- c-boron nitride, uniaxial [111] strain of +1.2%: SCAN average volume per atom 5.9 A^3/atom [experiment: unstrained BN (F-43m): volume 5.91 Å³/atom (diffraction)]
- Zn2SnSiN4 (space group I-4): PBEsol directionally averaged hole effective mass (harmonic mean) 1.158 mₑ, polycrystalline shear modulus in the Voigt-Reuss-Hill approximation 87.38 GPa, Hill Young's modulus EH 224.9 GPa, stiffness matrix element C11 244.6 GPa, stiffness matrix element C12 134.9 GPa
- AlZnSbTe (space group No. 160): TPSSh calculated E_gap 1.89 eV
- SnSi7 (space group No. 115), +1.2% biaxial strain parallel to (001): r2SCAN average volume per atom 22.0 A^3/atom